First-principles data

[r2SCAN meta-GGA] Y2OsGa3 [P6_3/mmc]: cell volume per atom = 18.5 Å³ per atom
[r2SCAN meta-GGA] Gd2MoO6 [C2/c] (remark: the magnetic order is undecided): net spin moment = 0.00 μ_B/atom
[r2SCAN meta-GGA] CaB2C2 [I4/mcm]: cell volume per atom = 10.6 Å³ per atom
[r2SCAN meta-GGA] Dy6CoTe2 [Amm2], no spin: formation energy from the elements = -0.74 eV/atom
[r²SCAN+rVV10] SiSeS [P2_1/c]: formation energy from the elements = -0.62 eV/atom
[r2SCAN meta-GGA] BaZnF4 [Cmc2_1]: cell volume per atom = 14.8 Å³ per atom [measured: volume = 14.93 Å³/atom (290 K, diffraction)]
[HSE06 fit to orders, Monte Carlo] K3Mn2F7 [I4/mmm], transition: Néel: Néel temperature T_N from a fit to HSE06 energies of magnetic orderings = 60 K [measured: Néel temperature = 58.3 K]
[HSE06 hybrid DFT] Sr4As2O [I4/mmm]: theoretical electronic band gap = 1.83 eV
[r2SCAN meta-GGA] Ca2Sb2O7 [Imma]: theoretical density = 5.17 g cm⁻³, crystal binding energy relative to isolated atoms = 5.01 eV/atom
[G₀W₀@HSE06] Sr2La2CoW2O12 [R-3m]: minimum spin-conserving direct band gap (HSE06+G0W0) = 3.24 eV, CBM exchange splitting (G0W0, HSE06 starting point) = 0.19 eV, bandgap from single-shot GW on top of HSE06 = 3.02 eV, VBM exchange splitting ΔE_ex (G₀W₀/HSE06) = 0.99 eV
[r²SCAN+DMFT at 600 K with a fixed double counting] Ti5As3 [P6_3/mcm], double counting: fixed, bands: r2scan, kelvin: 600: magnetic-ion share of the DMFT DOS at the gap edge where that share is smaller (0 if gapless or if a wide band sets the gap) = 0.00 %
[PBEsol+DMFT at 600 K with a fixed double counting, paramagnetic] Ti3NbIn2C2 [P3m1], double counting: fixed, bands: pbesol, kelvin: 600: DMFT spectral gap in the paramagnetic state = 0.0 eV, m*/m_DFT from DMFT = 1.10, Sommerfeld constant per formula unit calculated within DMFT = 5.5 mJ/(mol K²), largest screened local moment along one axis from paramagnetic DMFT = 0.10 μ_B, max. local √⟨m_z²⟩ (DMFT) = 1.70 μ_B
[r²SCANh] Ag3NiF6 [P2_1/c]: theoretical electronic band gap = 1.19 eV
[rev-vdW-DF2] Ge2Te3 [P-31m]: formation energy from the elements = 0.02 eV/atom
[r2SCAN meta-GGA] perovskite GdScO3(100) surface: γ_surf = 1.37 J m⁻²
[r2SCAN meta-GGA] Pt2Te [P6_3/mmc]: bulk modulus B = 162 GPa
[r²SCAN+rVV10] CuTaS3 [Pnma]: theoretical direct band gap = 0.60 eV [measured: band gap = 1.24 eV (photoluminescence)]
[r²SCAN+rVV10] NaMn3Te6(0001) surface [P-3m1]: γ_surf = 0.26 J m⁻²
[r2SCAN meta-GGA] Sc3Sb2S [P-3m1], (10-12) surface: γ_surf = 0.52 J m⁻²
[r2SCAN meta-GGA] Y3Fe2Si3 [Cmcm]: bulk modulus B = 93 GPa
[r2SCAN meta-GGA] Ti3SiC2(10-12) surface [P6_3/mmc]: γ_surf = 2.39 J m⁻²
[r²SCAN+U] CaLaCrVO6 [Pc]: shear modulus = 97 GPa, tensile modulus = 249 GPa
[r2SCAN meta-GGA] perovskite HoGaO3: theoretical density = 8.66 g cm⁻³, signed distance to the hull of all other phases (positive above) = 27 meV atom⁻¹
[r²SCAN+rVV10] Cs2GeBr6 [Fm-3m]: net spin moment = 0.00 μ_B/atom